compound & symmetry & theory & remark & E$_{form}$ [eV per atom] & lab value \\
\hline
H$_3$NaO$_6$Se$_2$ & P2$_1$/c & r²SCAN+rVV10 & - & -1.11 & formation enthalpy = -1316.6 kJ/mol (single crystal, 298.15 K, solution/reaction calorimetry) \\
monoclinic CrO$_4$Sr & - & B3LYP & - & -2.46 & formation enthalpy = -1435 kJ/mol (monoclinic) \\
ZrCl4 & P2/c & rev-vdW-DF2 & - & -1.99 & formation enthalpy = -230 kcal/mol, or -1.99 eV/atom (298 K) \\
SSeZr & P3m1 & DFT-r2SCAN & - & -1.69 & - \\
CdCl2-type NiI2 & R-3m & BLYP & it relaxed far from the starting structure & -0.13 & formation enthalpy = -96.4 kJ/mol, or -0.333 eV per atom (at 298 K, from a review of thermodynamic data) \\
Mn$_2$Ti Laves phase & - & optB88-vdW & - & -0.31 & formation enthalpy = -87 kJ/mol (give or take 0.023, at 298 K, by drop calorimetry) \\
antifluorite K$_2$S & - & DFT-r2SCAN & - & -1.27 & formation enthalpy = -376.6 kJ/mol (cubic, 298 K) \\
LiIn & Fd-3m & r²SCAN+D3 & - & -0.38 & - \\
rock-salt CHf & - & rev-vdW-DF2 & - & -1.02 & formation enthalpy = -209.7 kJ/mol (fcc) \\
ReCl3 & R-3m & DFT-PBEsol & it relaxed far from the starting structure & -0.77 & formation enthalpy = -264 kJ/mol (298 K) \\
rhombohedral F$_3$Ti & R-3c & DFT-PBE & - & -3.34 & formation enthalpy = -1435 kJ/mol (298 K) \\
body-centered orthorhombic BeH$_2$ & - & PET-OMat (a learned potential that was trained on PBE), at its own relaxed structure and not DFT's & - & -0.06 & BeH2 (phase not stated): formation enthalpy = -19.3 kJ/mol \\